First-principles data

compound & symmetry & system & expt. & functional & remark & result \\
\hline
Ga5 Ru1 Sc1 & P4/mmm, tetragonal & neutral Sc vacancy, supercell size: 28 atoms & - & HISS & - & density of states within about 0.4 eV of the Fermi level 0.322 states/eV per atom \\
In1 Pd4 Sc2 Y1 & R$\bar{3}$m, rhombohedral & Hf incorporated on the Y sublattice, substitution level 1/4 & - & HSE & - & density of states within about 0.4 eV of the Fermi level 0.451 states/eV per atom \\
Ba1 O8 Pb3 V2 & Amm2, orthorhombic & - & - & GGA-PBEsol & - & density of states within about 0.4 eV of the Fermi level 0.305 states/eV per atom; spin polarisation near the Fermi level 77.73 %; largest spin moment on one atom 0.711 μB \\
Cr3Si & Pm-3n & In substituting for Cr, 1 in 24 & - & r²SCAN & - & density of states within about 0.4 eV of the Fermi level 0.699 states/eV per atom \\
Cl2 Nb3 S16 Te6 W9 & Cm, monoclinic & distant pair & - & r2SCAN+D3(BJ) & - & density of states within about 0.4 eV of the Fermi level 0.221 states/eV per atom \\
Pd8 Pt1 Sr3 & C2/m, monoclinic & - & - & HSE12 & - & density of states within about 0.4 eV of the Fermi level 0.425 states/eV per atom \\
Bi1 Ga2 Sr5 & I4/mcm, tetragonal & - & - & DFT-LDA & - & density of states within about 0.4 eV of the Fermi level 0.826 states/eV per atom \\
Mg14YSc & P4/mmm & In substituting for Mg (next to 8 Mg), 3.57% In & - & r2SCAN+SOC & - & density of states within about 0.4 eV of the Fermi level 0.494 states/eV per atom \\
Ge2 Ni1 Ta2 Zr4 & Amm2, orthorhombic & - & - & r²SCAN & - & density of states within about 0.4 eV of the Fermi level 0.670 states/eV per atom; energy of mixing from Zr6NiGe2 and Ta6NiGe2 in the P-62m structure 78.61 meV/atom \\
Mg2In3MnS8 & R-3m & Ca substituting for Mg, 1 in 4 & - & r2SCAN+rVV10 & - & density of states within about 0.4 eV of the Fermi level 0.122 states/eV per atom; spin polarisation near the Fermi level 99.72 %; net spin moment of the cell 8 μB; largest spin moment on one atom 4.341 μB \\
Au1 Mg4 Pd1 Pt2 & R$\bar{3}$m, rhombohedral & neutral antisite Au on the Pt sublattice, supercell size: 32 atoms & - & HSE12s & - & density of states within about 0.4 eV of the Fermi level 0.267 states/eV per atom \\
Ir1 O5 Sr1 Zn1 & C2/c, monoclinic & Ga incorporated on the Zn sublattice, substitution level 1/4 & - & HSEsol & doubtful: the cell isn't fully relaxed & density of states within about 0.4 eV of the Fermi level 0.033 states/eV per atom; spin polarisation near the Fermi level -3.43 %; net spin moment of the cell 9 μB; largest spin moment on one atom 1.310 μB \\
BaAg4Sb2 & P42/mnm & - & - & MS-B86bl & - & density of states within about 0.4 eV of the Fermi level 0.252 states/eV per atom \\
Ba2 La4 O2 Sb3 & I4/mmm, tetragonal & - & - & WC & - & density of states within about 0.4 eV of the Fermi level 0.378 states/eV per atom \\
Co2 Ge5 Ni2 Si3 & Cm, monoclinic & neutral Si vacancy (site 3 of 3), supercell size: 36 atoms & - & GGA-PBEsol & - & density of states within about 0.4 eV of the Fermi level 0.347 states/eV per atom \\
ThOsSi3 & I4mm & neutral Si vacancy (5-fold site), 25-atom cell & - & r2SCAN-L & - & density of states within about 0.4 eV of the Fermi level 0.349 states/eV per atom \\
Ga1 Pt1 V6 & Pm$\bar{3}$, cubic & Sn incorporated on the Ga sublattice, substitution level 1/4 & - & mBEEF & - & density of states within about 0.4 eV of the Fermi level 1.130 states/eV per atom \\
PdAu2Zn5 & C2/m & Pt substituting for Pd, 1 in 4 & - & r²SCAN & - & density of states within about 0.4 eV of the Fermi level 0.223 states/eV per atom \\
Co1 Ir1 Rh2 Zr4 & Pm, monoclinic & - & - & r2SCAN+rVV10 & - & density of states within about 0.4 eV of the Fermi level 0.608 states/eV per atom; energy of mixing from Zr4Rh3Co and Zr4Ir3Co in the Pm structure -5.481 meV/atom \\
Cu3AlS4 & I-42m & Cl substituting for S, 1 in 16 & - & r2SCAN+D3(BJ)+SOC & - & density of states within about 0.4 eV of the Fermi level 0.593 states/eV per atom \\
Co1 Pt3 & I4/mmm, tetragonal & - & Co1 Pt3 (Pm-3m): ordered moment 1.64 μB (for Co, polarized neutron diffraction) & vdW-DF2 & - & density of states within about 0.4 eV of the Fermi level 1.317 states/eV per atom; spin polarisation near the Fermi level -23.96 %; largest spin moment on one atom 1.770 μB \\
C1 Ge2 Si3 Sn2 & Pm, monoclinic & - & - & N12 & - & density of states within about 0.4 eV of the Fermi level 0.156 states/eV per atom; energy of mixing from Sn2Ge5C and Sn2Si5C in the Pm structure -10.64 meV/atom \\
Cu1 Ni1 Zn1 Zr1 & F$\bar{4}$3m, cubic & Co incorporated on the Ni sublattice, substitution level 1/8 & - & GGA-PBEsol & - & density of states within about 0.4 eV of the Fermi level 0.703 states/eV per atom; spin polarisation near the Fermi level -0.50 %; net spin moment of the cell 0.363 μB; largest spin moment on one atom 0.411 μB \\
Sb1 Sn2 Te4 & Fdd2, orthorhombic & - & - & HLE17 & - & density of states within about 0.4 eV of the Fermi level 0.461 states/eV per atom \\